Simulation summary

Task: estimate the DFT (PBEsol) result for the (001) surface of γ-SnF2 (P41212) (6.2 Å film).
Answer: E<sub>vac</sub> − E<sub>VBM</sub> 5.82 eV

Q: What does PBE0@PBE give for a film with its surfaces parallel to the (0001) planes of Ge<sub>3</sub>N<sub>4</sub> (~8 Å thick, outermost N replaced by Sb)?
A: The E<sub>vac</sub> − E<sub>VBM</sub> is 6.03 eV.

Q: What does DFT (PBE) give for the (11-20) surface of LiNbO3-type ZnGeO3 (R3c) (10.2 Å film)?
A: The E<sub>vac</sub> − E<sub>VBM</sub> is 6.99 eV.

Task: estimate the r2SCAN+rVV10 result for a 2D sheet of NiClI (R3m) (2-layer) (remark: doubtful).
Answer: E<sub>vac</sub> − E<sub>VBM</sub> 4.52 eV

Task: estimate the DFT (PBEsol) result for AlGa<sub>2</sub>In<sub>2</sub>As<sub>5</sub> (11-20) (R3m) (6.2 Å thick layer).
Answer: E<sub>vac</sub> − E<sub>VBM</sub> 5.06 eV

Task: estimate the DFT (PBEsol) result for the (100) surface of BaTa2O6 (Pbam) (6.1 Å film).
Answer: E<sub>vac</sub> − E<sub>VBM</sub> 5.69 eV

Task: estimate the PBE0@PBE result for a sheet of PtPdSe2Te2 (remark: doubtful).
Answer: E<sub>vac</sub> − E<sub>VBM</sub> 6.04 eV

Q: What does DFT (LDA) give for the (11-20) surface of Hg2AsI (R3m) (4.5 Å film)?
A: The E<sub>vac</sub> − E<sub>VBM</sub> is 5.81 eV.

Q: What does HSE06@PBE give for ZnCdO<sub>2</sub> (010) (Pmc2<sub>1</sub>) (12.1 Å thick layer)?
A: The E<sub>vac</sub> − E<sub>VBM</sub> is 6.89 eV.

Q: What does DFT (r2SCAN) give for rock-salt PbSe (001) (15.4 Å thick layer)?
A: The E<sub>vac</sub> − E<sub>VBM</sub> is 4.58 eV.

Q: What does DFT (PBE) give for a film with its surfaces parallel to the (100) planes of TiHfO<sub>4</sub> (film thickness ~12 Å, plane indexed on the ordered lattice)?
A: The E<sub>vac</sub> − E<sub>VBM</sub> is 7.21 eV.

Task: estimate the DFT (PBEsol) result for marcasite-type OsP<sub>2</sub> (010) (Pnnm) (11.8 Å thick layer).
Answer: E<sub>vac</sub> − E<sub>VBM</sub> 5.39 eV

Task: estimate the HSE06@PBE result for the (110) surface of beta-Y2Si2O7 (C2/m) (10.7 Å film).
Answer: E<sub>vac</sub> − E<sub>VBM</sub> 7.65 eV

Task: estimate the DFT (r2SCAN) result for a 2D sheet of BiSbTe<sub>3</sub>.
Answer: E<sub>vac</sub> − E<sub>VBM</sub> 5.22 eV

Task: estimate the DFT (PBEsol) result for the (11-20) surface of ScInAl2N4 (P3m1) (6.6 Å film).
Answer: E<sub>vac</sub> − E<sub>VBM</sub> 4.89 eV

Task: estimate the vdW-DF2 result for KCsBr<sub>2</sub> (11-20) (P-3m1) (9.4 Å thick layer).
Answer: E<sub>vac</sub> − E<sub>VBM</sub> 5.70 eV

Task: estimate the DFT (PBEsol) result for GaCu<sub>2</sub>BS<sub>4</sub> (100) (I-4) (7.6 Å thick layer).
Answer: E<sub>vac</sub> − E<sub>VBM</sub> 5.39 eV

Task: estimate the DFT (PBE) result for AlSc<sub>2</sub>YN<sub>4</sub> (010) (C2/m) (8.0 Å thick layer).
Answer: E<sub>vac</sub> − E<sub>VBM</sub> 3.39 eV

When SnSe (orthorhombic (GeS-type, Pnma)) is measured, the ionisation energy is 4.92 eV ((100) face, XPS secondary cut-off).
Task: estimate the SCAN result for rock-salt SnSe (110) (8.4 Å thick layer).
Answer: E<sub>vac</sub> − E<sub>VBM</sub> 4.65 eV

In the lab, GaP (F-43m) shows an ionisation energy of 5.86 eV.
Q: What does HSE06@PBE give for wurtzite GaP (11-20) (P6<sub>3</sub>mc) (9.7 Å thick layer)?
A: The E<sub>vac</sub> − E<sub>VBM</sub> is 5.91 eV.

Task: estimate the DFT (PBEsol) result for Cd<sub>3</sub>F<sub>2</sub>Br<sub>4</sub> (100) (I4/mmm) (4.0 Å thick layer).
Answer: E<sub>vac</sub> − E<sub>VBM</sub> 6.39 eV

Q: What does DFT (PBEsol) give for a film with its surfaces parallel to the (001) planes of SrS (~12 Å thick, outermost Sr replaced by Pb)?
A: The E<sub>vac</sub> − E<sub>VBM</sub> is 4.73 eV.

Q: What does r2SCAN+D3(BJ) give for a 2D sheet of tolbachite (CuCl<sub>2</sub>) (2-layer)?
A: The E<sub>vac</sub> − E<sub>VBM</sub> is 7.09 eV.

Task: estimate the optB88-vdW result for a 2D sheet of MoWTe<sub>4</sub> (Cm) (1L).
Answer: E<sub>vac</sub> − E<sub>VBM</sub> 4.20 eV